With r²SCAN, we obtain for K2PdH4 (space group I4/mmm) a calculated band gap of 3.04 eV.
With r²SCAN, we obtain for Na3BO3 (space group P21/c) a volume of 11.9 Å³ per atom. Experiment gives it a volume of 12.18 Å³/atom (diffraction).
Calculations on Li3VO4 (space group P-43m) with HSE06 yield a calculated band gap of 6.19 eV. Experimentally, Li3VO4 (Pmn21) has an optical gap of 3.87 eV (single crystal, UV-visible transmission edge).
With HSE06, we obtain for La2NiCoO6 (space group R-3) a largest atomic moment of 1.63 μB, a magnetisation of 0.31 T and a lead of parallel spins over the best other order of 25 meV per magnetic atom.
With r2SCAN+rVV10, we obtain for Tl4ZrO4 (space group C2/m) a calculated band gap of 1.77 eV.
With DD-r2SCANH with spin-orbit coupling, we obtain for SrSO4·H2O (space group P32) an excess of the least direct gap over the band gap by DD-r2SCANH of 0.02 eV.
With r²SCAN, we obtain for HgCr2Se4 (space group P63mc) a calculated least direct gap of 0.46 eV. When HgCr2Se4 (Fd-3m) is measured, the band gap is 0.3 eV (20 K, ARPES).
Calculations on K2HgTe2 (space group I4/mmm) with r2SCAN+rVV10 yield a formation energy of -0.82 eV per atom.
With r²SCAN, we obtain for Ca4Bi2Se2S5 (space group R-3m) a net magnetic moment of 0.00 μB per atom.
Calculations on GdAuGa (space group Imm2) with r²SCAN yield a largest atomic moment of 7.12 μB, a magnetisation of 0.01 T, a size of the spin polarisation at Fermi level of 6 % and a lead of parallel spins over the best other order of 0.0 meV per magnetic atom.
With r2SCANh, we obtain for SrAlGeH (space group P3m1) a volume of 19.4 Å³ per atom.
With r²SCAN, we obtain for NaPt2Se3 (space group R-3m) a volume of 23.1 Å³ per atom.
With r²SCAN, we obtain for V5Te4 (space group C2/m) a formation energy of -0.54 eV per atom.
With r2SCAN+D4, we obtain for BBr3 (space group P63/m) a volume of 31.0 Å³ per atom. Experiment gives it a volume of 30.65 Å³/atom (diffraction).
Calculations on PbNiO3 (space group Pnma) with PBE+U yield a largest atomic moment of 1.68 μB, a magnetisation of 0.00 T and a lead of parallel spins over the best other order of -35 meV per magnetic atom.
With GGA-PBE, we obtain for K2O2 (space group P63/mmc) a formation energy of -1.00 eV per atom. Experimentally, K2O2 (Cmce) has a formation enthalpy of -494.1 kJ/mol, or -1.28 eV/atom (298.15 K).
Calculations on ZnP2 (space group Pna21) with PBEsol, at 300 K with vibrations yield a volume at 300 K with vibrations by PBEsol of 19.50 Å³ per atom. In experiments on ZnP2 (P43212), the volume is 19.82 Å³/atom (diffraction).
Calculations on Sr3SiO5 (space group I4/mcm) with r²SCAN yield a density of 4.83 g/cm³ and a cohesive energy of 5.91 eV/atom.
Calculations on KMn2Zn2As3 (space group Pmma) with r²SCAN yield a density of 4.78 g/cm³, an energy above competing phases of 11 meV/atom and a cohesive energy of 2.84 eV/atom.
With r2SCAN+rVV10, we obtain for AuGaO2 (space group R-3m) a net magnetic moment of 0.00 μB per atom.
Calculations on Ta2Te3 (space group C2/m) with rev-vdW-DF2 yield a net magnetic moment of 0.00 μB per atom.
With HSEsol, we obtain for ordered Mg0.5Zn0.5Be2N2 (space group P2/m) a calculated band gap of 4.94 eV.
Calculations on CuBr (space group R3m) with HSE06 yield a calculated band gap of 2.31 eV. As measured, CuBr (cubic, F-43m) has a band gap of 2.94 eV (293 K).
With r2SCAN+rVV10, we obtain for Rb3Bi2Br9 (space group P1) a density of 4.58 g/cm³. In experiments on Rb3Bi2Br9 (phase not stated), the density is 4.51 g/cm³ (single crystal).